First-principles data

When BeCdSn4Zn2Te8 in P-1 is calculated with DFT (PBEsol) (remark: doubtful: the cell and its end members may not have kept one structure), the formation energy referenced to the C2/m phases of CdSn<sub>2</sub>ZnTe<sub>4</sub> and BeSn<sub>2</sub>ZnTe<sub>4</sub> is 6.653 meV/atom.
When Pd incorporated on the Pt sublattice (Pd<sub>Pt</sub>) in MgScPtCu in F-43m (1 out of 8) is calculated with optB88-vdW, the DOS near E<sub>F</sub> (about ±0.4 eV) is 0.589 states/eV per atom.
When the neutral O interstitial (O<sub>i</sub>) in Zr<sub>5</sub>Cu<sub>3</sub> in P4/mmm (simulation box of 32 atoms) is calculated with hybrid DFT (HSE06), the DOS near E<sub>F</sub> (about ±0.4 eV) is 0.626 states/eV per atom.
We ran PBEsol+SOC on a (001) slab of potassium hexabromoiridate in C2/m (5.9 Å thick layer) (remark: doubtful) and found that its vacuum work function is 5.65 eV.
When SrMgAgSn<sub>2</sub> in I-4m2 is calculated with PET-OMAD-S (machine-learned potential) (remark: without LO-TO splitting), the highest phonon wavenumber at q = 0 (without LO–TO splitting) is 235 cm-1.
We ran DFT (r2SCAN) on a (11-20) slab of Mo<sub>3</sub>MnGa<sub>2</sub>C<sub>2</sub> in P3m1 (7.5 Å thick layer) and found that its avg. NN distance r<sub>NN</sub> is 2.180 angstrom, its film thickness (nucleus to nucleus) is 6.314 angstrom and its min. internuclear distance is 1.949 angstrom.
When a neutral Te interstitial in AgAlSiTe4 in I-4 (35-atom cell, from the pure elements) is calculated with hybrid DFT (HSE06) (remark: doubtful: it includes the strain energy of another functional's geometry), the formation enthalpy is 2.05 eV.
When Sc3Hf2ZrIr6 in Cmmm is calculated with DFT (r2SCAN), the formation energy per atom is -1.04 eV atom⁻¹.
We ran MACE-MPA-0+D3(BJ) (machine-learned potential) on tetragonal zirconium oxide sulfide and found that its atomic volume is 13.6 Å³ per atom. As measured, ZrOS (P213) has a volume of 15.40 Å³/atom (diffraction).
We ran DFT (r2SCAN) on a neutral Pd vacancy (site 1 of 2) in MgPd3Au12 in P4/mmm (32-atom cell) and found that its mean radial displacement of the defect's first coordination shell (positive outward) is -0.031 angstrom and its maximum host-atom displacement Δr<sub>max</sub> is 0.049 angstrom.
When ordered PtSe<sub>1.5</sub>Te<sub>0.5</sub> in C2/m is calculated with rev-vdW-DF2, the atomic volume is 21.6 Å³ per atom.
We ran SevenNet-0 (machine-learned potential) on Pd<sub>3</sub>AuZn in C2/c and found that its formation energy per atom is -0.29 eV atom⁻¹.
We ran rVV10 on a nanosheet of germanium(II) oxide in Pca2<sub>1</sub> (2 layers thick) and found that its average electron effective mass is 0.97 m₀.
When the (11-20) surface of Cd2HgSe2Te in P3m1 (6.6 Å film) is calculated with hybrid DFT (HSE06), the VBM depth below vacuum is 5.83 eV.
When a (100) slab of Pt<sub>5</sub>Ag in Cmmm (7.9 Å thick layer) is calculated with vdW-DF-C09, the vacuum work function is 5.48 eV.
When neutral antisite I on the Ge sublattice (I<sub>Ge</sub>) in CsGeBrI<sub>2</sub> in P1 (simulation box of 30 atoms) is calculated with B3PW91, the largest on-site spin moment is 0.193 Bohr magnetons.
When a (100) slab of NaAgN<sub>2</sub>O<sub>4</sub> in Fdd2 (3.8 Å thick layer) is calculated with hybrid DFT (HSE06), the calculated band gap is 3.99 eV.
When a (11-20) slab of Sr<sub>2</sub>Ag<sub>2</sub>PBi in P3m1 (6.9 Å thick layer) is calculated with DFT (PBEsol), the electron affinity χ is 3.07 eV.
When YMgZn<sub>11</sub> in C2/m (middle dopant–dopant configuration) is calculated with vdW-DF (remark: doubtful: it includes the strain energy of another functional's geometry), the pair interaction energy E<sub>int</sub> (negative values indicate attraction) is -0.040 eV.
We ran DFT (r2SCAN) on Ti incorporated on the Mg sublattice (Ti<sub>Mg</sub>) in cubic dimagnesium germanide (1 out of 32) and found that its calculated widest band gap in the vicinity of the Fermi level is 0.219 eV and its calculated HOMO-LUMO gap is 0.042 eV. In experiments on undoped Mg2Ge (Fm-3m), the band gap is 0.54 eV (polycrystal).
We ran HSE06+D3(BJ) on ordered HfS<sub>1.75</sub>Se<sub>0.25</sub> in Cm (remark: doubtful) and found that its average electron effective mass is 0.58 m₀.
We ran DFT (PBEsol) on TaNbNi6 in Cmmm and found that its atomic volume is 11.9 Å³ per atom.
We ran r2SCAN+SOC on the neutral Cd vacancy (V<sub>Cd</sub>) (next to 2 Se and 2 Te) in ordered Mg<sub>0.5</sub>Cd<sub>0.5</sub>Se<sub>0.75</sub>Te<sub>0.25</sub> in Cm (32-atom cell, chemical potentials of the pure elements) (remark: doubtful: it includes the strain energy of another functional's geometry) and found that its formation enthalpy is 2.99 eV.
When CdSbP in C2 is calculated with hybrid DFT (HSE06), the calculated smallest direct gap is 1.356 eV.